Calculated properties

When tetragonal Ga2S4Sb [#87] (+2.4% biaxial strain in the (001) plane) is calculated with HSE (remark: without LO-TO splitting), the highest optical phonon frequency at Γ is 395 1/cm.
When cubic La6LuO2Sc [#225] is calculated with r²SCAN (remark: without LO-TO splitting), the highest optical phonon frequency at Γ is 307 1/cm.
When tetragonal AlYZr2 [#123] (on the lattice of ScZr2Al) is calculated with GGA-PBEsol (remark: without LO-TO splitting), the highest optical phonon frequency at Γ is 268 1/cm.
We ran GGA-PBEsol on rhombohedral HgSSb4Sc4 [#160] (remark: without LO-TO splitting) and found that its highest optical phonon frequency at Γ is 374 1/cm.
We ran PET-MAD-S 1.6 (machine-learned potential) on orthorhombic Ta5W3 [#65] (remark: without LO-TO splitting) and found that its highest optical phonon frequency at Γ is 166 1/cm.
We ran HSE06+D3 on monoclinic BrCl2Tl [#8] (at 1.5 GPa) (remark: without LO-TO splitting) and found that its highest optical phonon frequency at Γ is 252 1/cm.
We ran HSE on tetragonal Ge2HfMo2Zr [#107] (remark: without LO-TO splitting) and found that its highest optical phonon frequency at Γ is 269 1/cm.
When rhombohedral Si5Zn3 [#166] is calculated with MACE-MPA-0 (machine-learned potential) (remark: without LO-TO splitting), the highest optical phonon frequency at Γ is 279 1/cm.
We ran PET-OMat-S (machine-learned potential) on rhombohedral AlFe2Mn2 [#166] (remark: without LO-TO splitting) and found that its highest optical phonon frequency at Γ is 365 1/cm.
We ran r2SCAN+rVV10 on rhombohedral InS [#166] (remark: without LO-TO splitting) and found that its highest optical phonon frequency at Γ is 297 1/cm. Measurements on InS (Pnnm) find a highest zone-centre phonon of 317.6 cm⁻¹ (single crystal, 300 K, Raman scattering).
When monoclinic Cu2GeHgSSeTe2 [#8] (+2.4% uniaxial strain along [001]) is calculated with GGA-PBEsol (remark: without LO-TO splitting), the highest optical phonon frequency at Γ is 294 1/cm.
When orthorhombic Br5FrK4 [#71] is calculated with GGA-PBEsol (remark: without LO-TO splitting), the highest optical phonon frequency at Γ is 138 1/cm.
We ran PET-OMAD-S (machine-learned potential) on NbRuMo2 [F-43m] (remark: without LO-TO splitting) and found that its highest optical phonon frequency at Γ is 223 1/cm.
When tetragonal CdHgSe2 [#123] is calculated with WC (remark: without LO-TO splitting), the highest optical phonon frequency at Γ is 168 1/cm.
We ran r²SCAN on orthorhombic CGaTi3 [#63] (remark: without LO-TO splitting) and found that its highest optical phonon frequency at Γ is 633 1/cm.
We ran GGA-PBEsol on trigonal C3Mo2NbW3 [#156] (remark: without LO-TO splitting) and found that its highest optical phonon frequency at Γ is 658 1/cm.
When VPt [P21/m] (on the lattice of VNi) is calculated with GGA-PBEsol (remark: without LO-TO splitting), the highest optical phonon frequency at Γ is 380 1/cm.
When δ-CW (+6.75% shear strain between [0001] and [11-20]) is calculated with MACE-MPA-0 (machine-learned potential) (remark: without LO-TO splitting), the highest optical phonon frequency at Γ is 648 1/cm.
We ran r²SCAN on Sr6S5Se [C2/m] (+0.75% biaxial strain in the (001) plane) (remark: without LO-TO splitting) and found that its highest optical phonon frequency at Γ is 237 1/cm.
When tetragonal La2O2Se [#139] (+0.5% biaxial strain in the (001) plane) is calculated with r²SCAN (remark: without LO-TO splitting), the highest optical phonon frequency at Γ is 442 1/cm.
We ran MACE-MPA-0 (machine-learned potential) on AgCuHgSnS4 [I-4] (+1% biaxial strain in the (100) plane) (remark: without LO-TO splitting) and found that its highest optical phonon frequency at Γ is 302 1/cm.
When monoclinic AlCl6In [#5] (-0.5% biaxial strain in the (001) plane) is calculated with rVV10 (remark: without LO-TO splitting), the highest optical phonon frequency at Γ is 351 1/cm.
When LuAl2Si2 [P-3m1] (+0.8% biaxial strain in the (0001) plane) is calculated with r²SCAN (remark: without LO-TO splitting), the highest optical phonon frequency at Γ is 376 1/cm.
We ran PET-OMAD-S (machine-learned potential) on orthorhombic AlMgZn [#63] (remark: without LO-TO splitting) and found that its highest optical phonon frequency at Γ is 344 1/cm.
We ran GGA-PBEsol on cubic Au3NaS4Ti [#215] (remark: without LO-TO splitting) and found that its highest optical phonon frequency at Γ is 383 1/cm.
We ran PET-OMat-S (machine-learned potential) on cubic Pd7Ti [#225] (remark: without LO-TO splitting) and found that its highest optical phonon frequency at Γ is 222 1/cm.
We ran HSE06+D3(BJ) on monoclinic PSi [#12] (remark: without LO-TO splitting) and found that its highest optical phonon frequency at Γ is 574 1/cm. In the lab, PSi (Cmc21) shows a highest zone-centre phonon of 554 cm⁻¹ (polarised Raman).
We ran GGA-PBEsol on tetragonal CuNi3 [#123] (remark: without LO-TO splitting) and found that its highest optical phonon frequency at Γ is 298 1/cm.
When rhombohedral Cd4S3Te [#160] is calculated with GGA-PBEsol (remark: without LO-TO splitting), the highest optical phonon frequency at Γ is 289 1/cm.
We ran bond-order (force field) on zinc-blende CdSe [#216] (-3% biaxial strain in the (110) plane, other dimensions held) (remark: without LO-TO splitting) and found that its highest optical phonon frequency at Γ is 249 1/cm. As measured, unstrained CdSe (zincblende, F-43m) has a zone-centre TO phonon of 169 cm⁻¹ (300 K).
We ran PET-OMAD-S (machine-learned potential) on hexagonal SeTi [#194] (+1% uniaxial strain along [0001]) (remark: without LO-TO splitting) and found that its highest optical phonon frequency at Γ is 279 1/cm.
When monoclinic Be3Hg2Se3Te2 [#8] is calculated with r²SCAN (remark: without LO-TO splitting), the highest optical phonon frequency at Γ is 505 1/cm.